Crystal, Space group, System, Theory, Remark, Result, expt.
Li-Ca-Ag compound Li2CaAg, #52, (112) face, DFT (r2SCAN), -, surface energy σ 0.57 J m-2, -
Sc3As2Se, Immm, (103) surface, DFT (r2SCAN), -, surface energy σ 0.68 J m-2, -
TiV2N (titanium vanadium nitride), #20, (130) face, DFT (r2SCAN), -, electron work function 3.54 eV, -
Ce7Ti4O6Se12, Cm, -, DFT (r2SCAN), the magnetic order is undecided, largest site-resolved magnetic moment 1.02 μ_B; magnetization 0.01 T; magnitude of the spin polarisation of the Fermi-level density of states 8 %; energy of the lowest non-ferromagnetic order relative to the ferromagnetic state -15 meV per magnetic atom, -
Pr3HoO6 (praseodymium holmium oxide), #206, -, hybrid DFT (HSE06), 4f levels left out, calculated E_gap 4.74 eV, -
Cl1 F4 N1 O1, #108, -, DD-r2SCANH, -, calculated E_gap 5.94 eV, -
FeCoPt2, P4/mmm, -, DFT (r2SCAN), -, formation energy -0.29 eV per atom, -
ordered CuIn0.5Ga0.5S2, #121, -, hybrid DFT (HSE06), -, calculated E_gap 1.47 eV, -
KV4O9 (potassium vanadium oxide), #7, -, the filling of voids (a learned potential's choice of filling), -, number of Li atoms inserted per formula unit 1, -
SrCeN2 (strontium cerium nitride), #166, -, DFT (r2SCAN), -, volume 17.1 A^3/atom, volume 17.00 Å³/atom (diffraction)
La2Pt3Si (lanthanum platinum silicide), #166, -, DFT (r2SCAN), -, formation energy -1.09 eV per atom, -
Al1 Ca2 I1 O3, #129, -, DFT (r2SCAN), -, incompressibility 43 GPa, -
NaSr2Ta3O9 (sodium strontium tantalum oxide), #164, -, DFT (r2SCAN), -, incompressibility 205 GPa, -
Cl5 N3 S4 Se1, #14, -, r2SCAN+rVV10, -, self-trapped hole (STH) level above E_v 1.77 eV; STH binding energy 0.393 eV, -
Ca-Tl-Bi compound CaTlBi2, #123, -, r2SCAN+rVV10, -, volume 29.8 A^3/atom, -
Sr3Zr2O7 (strontium zirconium oxide), #68, -, "HSE06 with spin-orbit coupling where it matters, at 300 K", -, HSE06 electron DOS mass 1.25 m_e, -
PdAl7W12O48 (palladium aluminum tungsten oxide), #1, -, DFT (r2SCAN), -, incompressibility 35 GPa, -
NaGe2N3, Cmc21, -, "derived from HSE06, and from the study of self-trapping (r2SCAN+rVV10, with the carrier's self-interaction removed), with any spin-orbit correction", -, calculated E_g (incl. any SOC shift) − STH level depth 2.83 eV, -
TlSr7Mg16O24 (thallium strontium magnesium oxide), #69, -, DFT (r2SCAN), -, elastic shear modulus 72 GPa; E 180 GPa, -
CdAlSbTe, R3m, -, r2SCANh, -, calculated min. direct gap 1.93 eV; calculated density 5.08 g/cm³; decomposition energy (negative if stable) 20 meV atom⁻¹, -
Cs2O2 (caesium peroxide), #71, -, DFT (r2SCAN), -, volume 26.3 A^3/atom, volume 26.11 Å³/atom (diffraction)
Cs2NaGdI6, Fm-3m, -, "r2SCAN+U ΔSCF, scaled to measurement", -, estimated lowest 4f→5d absorption energy of Ce³⁺ 3.17 eV, -
CaMoO4 (calcium molybdenum oxide), #141, -, G0W0@r2SCAN, -, calculated fundamental band gap from G₀W₀ 6.47 eV, "CaMoO4 (I41/a): band gap 3.87 eV (powder, optical band gap)"
Ba24 Ge1 O32 Sr7, #160, -, DFT (r2SCAN), -, formation energy -2.73 eV per atom, -